Calculated properties

Q: What does HSE06 give for Na2TiSe3 in P2_1/m, #11?
A: The theoretical energy band gap is 1.4 eV.

Task: estimate the HSE06 result for Cu2Fe3P6TeO24 in P1.
Answer: theoretical energy band gap 0.2 eV

Q: What does HSE06 give for HgRuBr2F4 in C2/m, #12?
A: The theoretical energy band gap is 2.3 eV.

Task: estimate the HSE06 result for Cs2RbSrBr5 in Immm.
Answer: theoretical energy band gap 4.8 eV

Task: estimate the r²SCAN result for Y7PdS5 in Cmcm, #63.
Answer: theoretical energy band gap 0.0 eV

Q: What does HSE06 give for C4H10Al3FNO13P3 in P-1, #2?
A: The theoretical energy band gap is 6.8 eV.

Q: What does HSE06 give for La2YSe4 in Cmcm, #63?
A: The theoretical energy band gap is 0.0 eV.

Q: What does r²SCAN give for Co3Ni12Rh in P4/mmm, #123?
A: The theoretical energy band gap is 0.0 eV.

Q: What does HSE06 give for RaN in C2/m?
A: The theoretical energy band gap is 0.9 eV.

Q: What does HSE06 give for Li2Pb2NpO6 in P-3?
A: The theoretical energy band gap is 3.1 eV.

Task: estimate the r²SCAN result for La5Ir3Ga2 in I213.
Answer: theoretical energy band gap 0.0 eV

Q: What does r²SCAN give for InGa3Sn2 in Cmcm, #63?
A: The theoretical energy band gap is 0.0 eV.

Q: What does HSE06 give for C14H19NO3S in P-1, #2?
A: The theoretical energy band gap is 4.9 eV.

Task: estimate the GW (G₀W₀@r2SCAN) result for Y2O2(O2) in C2/m, #12.
Answer: theoretical energy band gap 6.5 eV

Q: What does HSE06 give for C26H42Cl4N4O in P1, #1?
A: The theoretical energy band gap is 4.0 eV.

Q: What does HSE06 give for In3HfF7 in Cm, #8?
A: The theoretical energy band gap is 3.1 eV.

Q: What does HSE06 give for K4Np3PuS8 in R-3m, #166?
A: The theoretical energy band gap is 1.4 eV.

Q: What does r²SCAN give for CeTcH4 in Ama2, #40?
A: The theoretical energy band gap is 0.2 eV.

Q: What does HSE06 give for K2PbCl4F2 in C2/m, #12?
A: The theoretical energy band gap is 3.0 eV.

Task: estimate the r2SCAN+rVV10 result for LaI2F in R3m, #160.
Answer: theoretical energy band gap 3.0 eV

Task: estimate the HSE06 result for CrNpSe4 in P2/m, #10.
Answer: theoretical energy band gap 0.9 eV

Q: What does HSE06 give for NaGdTi2O6 in Pmn2_1, #31?
A: The theoretical energy band gap is 4.0 eV.

Task: estimate the HSE06 result for KLiThBr6 in P-31c.
Answer: theoretical energy band gap 5.6 eV

Q: What does HSE06 give for PtSnSe4 in P2/m, #10?
A: The theoretical energy band gap is 0.9 eV.

Q: What does r²SCAN give for Hf2MnRh in Fm-3m, #225?
A: The theoretical energy band gap is 0.0 eV.

Task: estimate the HSE06 result for Li3Y2ScS6 in C2/m, #12.
Answer: theoretical energy band gap 2.8 eV

Task: estimate the HSE06 result for Tl2BaI4 in Cmmm, #65.
Answer: theoretical energy band gap 2.6 eV

Q: What does HSE06 give for Mn2TeS6 in C2/m, #12?
A: The theoretical energy band gap is 0.2 eV.

Q: What does HSE06 give for C4H7AgN2O3 in C2221?
A: The theoretical energy band gap is 5.0 eV.

Task: estimate the r2SCAN+rVV10 result for NaAc2TaS6 in R-3, #148.
Answer: theoretical energy band gap 1.4 eV

Task: estimate the r²SCAN result for Ac2Ir5B4 in Fmmm.
Answer: theoretical energy band gap 0.0 eV

Task: estimate the GW (G₀W₀@r2SCAN) result for β-Li3TaO4 in C2/c, #15.
Answer: theoretical energy band gap 7.2 eV
Experimentally, it has a smallest direct gap of 4.85 eV (diffuse reflectance).